When CaCu6Ge2 (calcium copper germanide) (P4/mmm) is calculated with r2SCAN, the formation energy is -0.18 eV atom⁻¹.
We ran r2SCAN on MnCoP (manganese cobalt phosphide) (Pnma) and found that its formation energy is -0.64 eV atom⁻¹.
We ran r2SCAN on AgScSeS (P3m1) and found that its formation energy is -1.34 eV atom⁻¹.
We ran r2SCAN on intermetallic WNi2 (Immm) and found that its formation energy is -0.04 eV atom⁻¹.
When 1T-GeS2 (P-3m1) is calculated with HSE06+D3, the formation energy is -0.31 eV atom⁻¹. As measured, GeS2 (P21/c) has a formation enthalpy of -0.431 eV per atom (at 298 K, by fluorine bomb calorimetry).
We ran r2SCAN+rVV10 on Ca2Mg2CuAs3 (calcium magnesium copper arsenide) (P6_3/mmc) and found that its formation energy is -1.05 eV atom⁻¹.
When Co7Ge3 (cobalt germanide) (C2/m) is calculated with r2SCAN, the formation energy is 0.01 eV atom⁻¹.
We ran r2SCAN on Tb3MoB7 (Cmcm) and found that its formation energy is -0.64 eV atom⁻¹.
We ran LDA on V4AlSn (Cmmm) and found that its formation energy is -0.17 eV atom⁻¹.
When NiNb2O4(SO3)2 (P-1) is calculated with r2SCAN+U, the formation energy is -2.02 eV atom⁻¹.
When Na2PtSe2 (sodium platinum selenide) (Cmc2_1) is calculated with r2SCAN+rVV10, the formation energy is -0.95 eV atom⁻¹.
When ordered Ba0.5Sr0.5V2N4 (P-31m) is calculated with r2SCAN, the formation energy is -1.19 eV atom⁻¹.
We ran r2SCAN on intermetallic LiMgPdSn (F-43m) and found that its formation energy is -0.59 eV atom⁻¹.
We ran r2SCAN+rVV10 on rhombohedral aluminum carbide (R-3m) and found that its formation energy is -0.23 eV atom⁻¹. In experiments on it, the formation enthalpy is -51.6 kcal/mol (298 K).
We ran r2SCAN+rVV10 on ordered InTe0.75Se0.25 (P2/c) and found that its formation energy is -0.42 eV atom⁻¹.
When SnGeO4 (I41md) is calculated with r2SCAN, the formation energy is -1.79 eV atom⁻¹.
We ran r2SCAN on MgZn2S3 (magnesium zinc sulfide) (Cc) and found that its formation energy is -1.20 eV atom⁻¹.
When ScHfSb (scandium hafnium antimonide) (P4/nmm) is calculated with r2SCAN, the formation energy is -0.76 eV atom⁻¹.
We ran PBEsol on TaCoGe (tantalum cobalt germanide) (Pnma) and found that its formation energy is -0.50 eV atom⁻¹.
When Mg2Ga2Te5 (magnesium gallium telluride) (P-3m1) is calculated with HSE06, the formation energy is -0.67 eV atom⁻¹.
We ran HSE06+D3 on AgPtPS2 (P2_1/c) and found that its formation energy is -0.46 eV atom⁻¹.
When Hg2TeO5 (Pna2_1) is calculated with r2SCAN, the formation energy is -0.74 eV atom⁻¹.
We ran r2SCAN on Sr3Cu2Ge3 (strontium copper germanide) (Cmcm) and found that its formation energy is -0.51 eV atom⁻¹.
We ran r2SCAN on intermetallic Sr2Rh3Sn (R-3m) and found that its formation energy is -0.50 eV atom⁻¹.